crystal	space group	method	volume per atom [A^3/atom]	observed
rubidium lanthanum hafnium oxide RbLaHf2O6	I-42m, tetragonal	r²SCAN	13.9	-
Ti2Cr2AlC3	P63/mmc	r²SCAN	10.9	-
intermetallic Li7Ir6In3	R-3m, rhombohedral	r²SCAN	14.4	-
intermetallic NaCaCd4	F-43m, cubic	r²SCAN	24.6	-
lithium niobium oxide LiNb2O4	Pnnm, orthorhombic	r²SCAN	11.2	-
3R-Ta2CS2	R-3m	r²SCAN+D3	15.7	-
barium yttrium oxide Ba3Y4O9	R3, rhombohedral	GGA-PBE	17.3	-
nickel rhodium selenide NiRh2Se4	C2/m, monoclinic	r²SCAN	18.4	volume = 17.75 Å³/atom (diffraction)
CaICl	R-3m	r²SCAN+rVV10	32.5	-
UBO4	I41/amd	r²SCAN+U	10.7	-
lanthanum copper titanium oxide La2CuTiO6	P21/c, monoclinic	r²SCAN+U	12.3	-
H1 O6 U2	C2/m, monoclinic	r²SCAN+U	15.9	-